First-principles data

DFT-HSE06 gives Cs2RbAu3 [P-3m1] a calculated band gap of 2.52 eV. DFT-r2SCAN gives SrCaMo2O6 [Pmc21] a total magnetic moment per atom of 0.00 μB/atom. DFT-PBE predicts that Lu4GaS8 [F-43m, #216] has a ΔE_f of -1.55 eV per atom. DD-r2SCANH with spin-orbit coupling predicts that zinc metaphosphate (ZnP2O6) [C2, #5] has a calculated band gap of 10.17 eV. G0W0 with the Wannier-Mott model (from r2SCAN) predicts that silver tetraiodomercurate (Ag2HgI4) [I-4, #82] (remark: with the binding by the Wannier-Mott model) has a calculated optical energy gap from BSE on top of G0W0 of 2.49 eV. Experimentally, Ag2HgI4 (I-4) has a band gap of 2.45 eV (nanostructure, diffuse reflectance). DFT-r2SCAN predicts that La8Ni2Sb5 [I-4] has a ρ_calc of 6.61 g/cc, an E_coh of 4.61 eV per atom and a density of states at the Fermi energy of 0.87 per eV per atom. DFT-PBE predicts that Mn3Cu3GeAs2 [P-62m, #189] has a total magnetic moment per atom of 0.00 μB/atom. r2SCAN+rVV10 gives Rb2FeAuCl6 [I4/mmm, #139] a largest site-resolved magnetic moment of 3.82 μ_B, a spontaneous magnetization of 0.00 T and a magnetic energy difference ΔE = E_other − E_FM (lowest-energy other order) of -145 meV per magnetic atom. DFT-r2SCAN predicts that Nd2O2Te [I4/mmm] has a ρ_calc of 6.98 g/cc and an energy above the lowest-energy combination of other phases of -186 meV atom⁻¹. DFT-r2SCAN predicts that YCuAl [P-62m] has a shear modulus of 47 GPa and a Young's modulus of 119 GPa. DFT-r2SCAN predicts that Ba8Ta3V3O23 [R3m] has a total magnetic moment per atom of 0.00 μB/atom. r2SCAN+rVV10 gives RbSnIO6 [P6_322, #182] a shear modulus of 26 GPa and a Young's modulus of 68 GPa. r2SCAN+rVV10 gives MgMnVSe3 [P3m1] a largest site-resolved magnetic moment of 4.37 μ_B, a spontaneous magnetization of 0.00 T and a magnetic energy difference ΔE = E_other − E_FM (lowest-energy other order) of -49 meV per magnetic atom. DFT-HSE06 predicts that Zn3MoN4 [I-42m, #121] has a calculated minimum direct band gap of 2.95 eV. DFT-r2SCAN predicts that SrCa(CO3)2 [P2_1, #4] has a V/N of 13.2 Å³ per atom. As measured, SrCa(CO3)2 (Pmc21) has a volume of 12.24 Å³/atom (diffraction). r2SCAN+U gives SrMnIrO6 [P312, #149] an energy above the lowest-energy combination of other phases of -39 meV atom⁻¹. r2SCAN+rVV10 gives ScMoCl6 [P2/m, #10] a calculated band gap of 2.14 eV. r2SCAN with spin-orbit coupling in second variation predicts that Rb2MnICl3 [I4mm, #107] has a r2SCAN orbital moment on the atom with the largest magnetic moment of 0.004 μ_B. DFT-HSE06 predicts that perite (PbBiO2Cl) has a total magnetic moment per atom of 0.00 μB/atom. r2SCAN+rVV10 gives La2PBr2 [R-3m] a ρ_calc of 4.96 g/cc, an energy above the lowest-energy combination of other phases of -29 meV atom⁻¹, an E_coh of 5.07 eV per atom and a density of states at the Fermi energy of 0.33 per eV per atom. DFT-r2SCAN predicts that BaMnAs2 [Amm2, #38] has a ΔE_f of -0.98 eV per atom. DFT-r2SCAN gives Co6H [P-3m1] a largest site-resolved magnetic moment of 1.97 μ_B, a spontaneous magnetization of 0.00 T, a magnitude of the spin polarization at the Fermi level of 0.0 % and a magnetic energy difference ΔE = E_other − E_FM (lowest-energy other order) of -15 meV per magnetic atom. DFT-HSE06 gives SrCeN2 [P4/mmm, #123] a calculated minimum direct band gap of 0.72 eV. DFT-PBE predicts that HfTa4Ge3B [Cmcm, #63] has a total magnetic moment per atom of 0.00 μB/atom.